DFT results

formula & space group & case & method & remark & result & experiment \\
\hline
SbTiO3 & R3m & - & DFT (r2SCAN) & - & magnetic moment 0.20 Bohr magnetons per atom & - \\
Nb2TeSSe2 & - & isolated sheet & DFT (r2SCAN) & - & DOS within ~0.4 eV of EF 0.500 states/eV per atom & - \\
Hf2ZrS4TeSe & Cm & - & PBE+D3(BJ) & - & average volume per atom 23.9 Å^3/atom & - \\
KRb2F3 & C2/c & - & DFT (PBEsol) & doubtful & hole effective mass (harmonic mean over directions) 4.168 mₑ & - \\
(010) Al3InN4 surface & Cm & slab thickness = 4.8 Å & DFT (PBEsol) & - & computed smallest direct gap 1.170 eV & - \\
TiZrBa2O6 & Fm-3m & neutral barium-site vacancy, 40-atom host supercell & hybrid DFT (HSE06) & doubtful: the moment doesn't fit the electron count, so bands are partly filled on this k-mesh & computed max. energy gap near EF 3.833 eV; computed highest occupied to lowest unoccupied eigenvalue gap 0.000 eV; total magnetic moment per cell 1 μ_B; largest atomic spin magnetic moment 0.055 μ_B & undoped TiZrBa2O6 (alloy, Pm-3m): band gap 3.3 eV (diffuse reflectance) \\
(100) ThOSe surface & P4/nmm & slab thickness = 10.0 Å & hybrid DFT (HSE06) & - & computed smallest direct gap 2.317 eV & bulk ThOSe (P4/nmm): band gap 1.65 eV (single crystal, single-crystal optical absorption) \\
(001) fcc Cu surface & - & slab thickness = 19.6 Å & DFT (r2SCAN) & - & surface energy 1.76 J/m² & Cu (fcc, Fm-3m): mean surface energy 1.75 J/m² \\
zinc-blende ZnSe & F-43m & (110) surface, 10.1 Å film & DFT (LDA) & - & computed smallest direct gap 1.541 eV & bulk ZnSe (cubic, F-43m): band gap 2.6 eV \\
(110) Heusler AlRu2Ti surface & Fm-3m & slab thickness = 8.5 Å & DFT (PBEsol) & - & surface energy 2.58 J/m² & - \\
Fe2SrAs2 & I4/mmm & - & DFT (r2SCAN) & doubtful: it includes the strain energy of another functional's geometry & enthalpy of formation -0.42 eV per atom & - \\
(11-20) Ti2NCl surface & P-6m2 & slab thickness = 6.0 Å & DFT (PBE) & - & average nearest-neighbor distance ⟨dNN⟩ 2.141 Å; height difference between the highest and lowest nuclei in the film 5.545 Å; shortest interatomic distance 1.968 Å & - \\